Calculated properties

| Crystal | Symmetry | System | Method | Volume [Å³/atom] | experimental value |
|---|---|---|---|---|---|
| AgAl | Pm | - | DFT (r2SCAN) | 16.4 | AgAl (R-3m): volume = 17.18 Å³/atom (diffraction) |
| HfTiGe$_{2}$Si$_{2}$ | F222, #22 | - | rev-vdW-DF2 | 16.1 | - |
| Ga$_{2}$AlAsSb$_{2}$ | P3m1, #156 | +1.5% biaxial strain parallel to (0001) | DFT (PBEsol) | 27.4 | - |
| BePbF$_{4}$ | Pnma, #62 | - | rev-vdW-DF2 | 14.5 | volume = 12.91 Å³/atom (diffraction) |
| Ti$_{2}$Ni$_{2}$GaP | R3m, #160 | - | DFT (r2SCAN) | 14.3 | - |
| Hf$_{2}$NSe | Pmm2, #25 | - | DFT (LDA) | 15.0 | - |
| ScInN$_{2}$ | P4/mmm, #123 | - | DFT (r2SCAN) | 12.1 | - |
| InYAl$_{2}$N$_{4}$ | P$\bar{4}$2m, #111 | - | PET-OMat-S (machine-learned potential) | 13.7 | - |
| Cd$_{2}$ZnSeTe$_{2}$ | P3m1, #156 | - | PET-OMAD-S (machine-learned potential) | 30.1 | - |
| CaF2-type platinum dialuminide | - | - | WC | 17.1 | volume = 17.20 Å³/atom (diffraction) |
| rhombohedral lanthanum aluminum oxide | R$\bar{3}$c, #167 | - | PBE+D3 | 11.0 | volume = 11.05 Å³/atom (diffraction) |
| BaFe$_{2}$P$_{2}$ | I4/mmm, #139 | - | PET-MAD-S 1.6 (machine-learned potential) | 18.0 | volume = 18.35 Å³/atom (diffraction) |